tetragonal Fe5B2Si (No. 140), (001) in-plane biaxial strain of -0.8% / PET-OMat-S (machine-learned potential) / strain energy 1.286 meV/atom / average in-plane normal stress (+ tensile, − compressive) -2.678 GPa
tetragonal GaFeTlF6 (No. 102) / PBE+U / net spin moment 0.44 μB/atom
orthorhombic CuCo3 (No. 47) / MACE-MPA-0 (machine-learned potential) / lowest Γ-point phonon frequency excluding acoustic modes (imaginary reported as negative) 130.7 cm^-1
monoclinic Si3C2 (No. 8) / GFN1-xTB (tight binding) / mean atomic volume 13.1 Å3/atom
tetragonal Pb4MgSe2Te3 (No. 119) / PET-MAD-S 1.6 (machine-learned potential) (remark: without LO-TO splitting) / ω_max(Γ) 254 cm^-1
cubic SnTiPb2O6 (No. 225), +2% strain applied along the [110] axis / DFT-PBE (remark: doubtful) / hole conductivity effective mass (directional harmonic mean) 0.838 m_0
trigonal FeCdTlF6 (No. 163) / PBE+U / a-axis lattice constant 5.982 Å / unit-cell edge length c 9.153 Å
InAlPAs (P-4m2) / DFT-PBE / E_f -0.38 eV atom⁻¹
tetragonal Ge2SiN4 (No. 122), (100) in-plane biaxial strain of -1.5% / PET-OMAD-S (machine-learned potential) / strain energy 4.241 meV/atom / average in-plane normal stress (+ tensile, − compressive) -4.077 GPa
In2SeS (R3m) / PBE+D3(BJ) / calculated Eg^dir 0.482 eV
orthorhombic NbPb2ScO6 (No. 38) / BLYP / hole conductivity effective mass (directional harmonic mean) 0.636 m_0
tetragonal AgCuCl2 (No. 115), external pressure of 4 GPa / DFT-PBEsol / a-axis lattice constant 3.516 Å / unit-cell edge length c 6.374 Å / D_calc 5.106 g/cc / average nearest-neighbor distance 2.310 Å / shortest bond length from Cl to its first coordination sphere 2.242 Å / longest Cl–neighbour distance in the first coordination sphere 2.513 Å
YO (F-43m), +2% biaxial strain in the (110) plane, other dimensions held / SCAN / calculated band-gap energy 0.00 eV
monoclinic ZnCdMgO3 (No. 8) / DFT-PBEsol / calculated band-gap energy 0.73 eV
AgO4I (I-42m), +1% biaxial strain in the (001) plane / vdW-DF / lowest Γ-point phonon frequency excluding acoustic modes (imaginary reported as negative) 71.15 cm^-1
monoclinic ordered Mg0.25Zn0.75O (No. 8), (001) in-plane biaxial strain of +4.5% / DFT-PBE / a-axis lattice constant 12.49 Å / lattice constant b 3.441 Å / unit-cell edge length c 5.526 Å / D_calc 4.630 g/cc / average nearest-neighbor distance 2.015 Å / shortest bond length from O to its first coordination sphere 1.999 Å
half-Heusler FeTaSb, +3% axial strain along [110] at fixed cross-section / LDA+SOC / calculated Eg^dir 1.317 eV
tungsten(IV) selenide (WSe2), isolated sheet / DFT-PBEsol / E_f -0.58 eV atom⁻¹
MoSeTe (P-6m2) / r2SCAN+D3(BJ) / bulk modulus K 46 GPa
ScBiTe3, isolated sheet / rSCAN / calculated band-gap energy 0.73 eV
cubic TaPb2FeO6 (No. 225), at the lattice parameters of ScPb2TaO6 / DFT-PBE / net spin moment 0.50 μB/atom
FePtNi (P3m1), -0.5% biaxial strain in the (0001) plane / DFT-PBEsol / calculated band-gap energy 0.00 eV
orthorhombic W2Ta (No. 69) / PW91 / DOS near EF (about ±0.2 eV) 0.456 states/eV per atom / average vF 7.575 10⁵ m/s
hexagonal hafnium(IV) carbide (HfC) (No. 186), (0001) in-plane biaxial strain of -1.5% / DFT-r2SCAN / calculated band-gap energy 0.99 eV
Sr2HfZrO6 (P4/mmm) / SevenNet-0 (machine-learned potential) / E_f -3.31 eV atom⁻¹
FeSi-type ruthenium monosilicide, external pressure of 3 GPa / DFT-PBE / a-axis lattice constant 4.714 Å / D_calc 8.190 g/cc / average nearest-neighbor distance 2.387 Å / shortest bond length from Ru to its first coordination sphere 2.387 Å / longest Ru–neighbour distance in the first coordination sphere 2.888 Å / volume change -1.400 % [experiment: RuSi (FeSi type, P213) at ambient pressure: a = 4.703 Å, density 8.25 g/cm³]
orthorhombic SbGa2P2As (No. 44) / DFT-PBEsol / DOS near EF (about ±0.2 eV) 0.445 states/eV per atom
monoclinic Al8Cu3Co (No. 5) / DFT-PBEsol / a-axis lattice constant 7.565 Å / lattice constant b 5.971 Å / unit-cell edge length c 7.721 Å / D_calc 4.547 g/cc / average nearest-neighbor distance 2.448 Å / angle β between the conventional lattice vectors a and c 102.9 degrees
trigonal In2Cu (No. 164) / PET-MAD-S 1.6 (machine-learned potential) / mean atomic volume 20.3 Å3/atom
monoclinic As2SiWO8 (No. 6) / PBE0@PBE / calculated band-gap energy 4.37 eV
tetragonal Zn6S5Se (No. 115), +3% strain applied along the [110] axis / PET-OMat-S (machine-learned potential) / mean atomic volume 20.9 Å3/atom
metallic silver (Ag) / DFT-PBEsol / mean atomic volume 16.6 Å3/atom [experiment: volume 17.05 Å³/atom (293 K, diffraction)]